Calculated properties

We ran GW (G0W0@HSE06) on spinel magnesium orthogermanate (+3% [001] uniaxial strain, lateral dimensions fixed) and found that its theoretical smallest direct gap is 6.402 eV. Experimentally, Mg2GeO4 (spinel, Fd-3m) has an optical gap of 5.1 eV (film, spectroscopic ellipsometry).
When beta-V2O5 (P21/m) (-1.2% biaxial strain in the (001) plane) is calculated with r2SCAN+D3(BJ), the theoretical smallest direct gap is 2.126 eV. When unstrained V2O5 (Pmmn) is measured, the smallest direct gap is 2.3 eV (powder, diffuse reflectance).
We ran B3LYP on CaOsRuO6 (P312) (remark: doubtful) and found that its theoretical smallest direct gap is 1.845 eV and its largest spin moment on one atom is 1.471 μB.
We ran DSH on CsRbLi2I4 (Imm2) ((100) in-plane biaxial strain of -2%) and found that its theoretical smallest direct gap is 6.173 eV.
When MgAs2 (I4122) (+5.4% shear strain between [110] and [001]) is calculated with r²SCAN, the theoretical smallest direct gap is 1.141 eV.
We ran PBE0 on Ga5PAsSb3 (R3m) and found that its theoretical smallest direct gap is 0.644 eV.
When Be2ZnCdS4 (Pc) is calculated with HSE, the theoretical smallest direct gap is 4.083 eV.
When Cu2SnS3 (Cc) (+0.5% uniaxial strain along [001]) is calculated with HSE, the theoretical smallest direct gap is 0.541 eV.
When As4Se3Te3 (Cm) (ε_biax = -3% in the (100) plane, all other strains zero) is calculated with GLLB-SC, the theoretical smallest direct gap is 0.680 eV.
We ran GGA-PBEsol on MgCd2ZnO4 (R3m) (remark: doubtful: the gap is so narrow that the bands may be crossed or inverted) and found that its theoretical smallest direct gap is 0.135 eV.
When rhombohedral LaAlO3 (R-3c) is calculated with r2SCANh, the theoretical smallest direct gap is 5.256 eV. In experiments on it, the band gap is 5.6 eV (single crystal, optical measurement).
When ScInAl2O6 (P-3m1) is calculated with HSE, the theoretical smallest direct gap is 4.886 eV.
When Al5P2As3 (I-4m2) (-2% biaxial strain in the (110) plane) is calculated with GGA-PBEsol, the theoretical smallest direct gap is 1.275 eV.
We ran DSH on InAl3P4 (P3m1) and found that its theoretical smallest direct gap is 2.642 eV.
We ran LDA on KNbTe2 (P-6m2) and found that its theoretical smallest direct gap is 0.745 eV.
We ran PBE0 on LiBeBi (P6_3mc) and found that its theoretical smallest direct gap is 1.866 eV.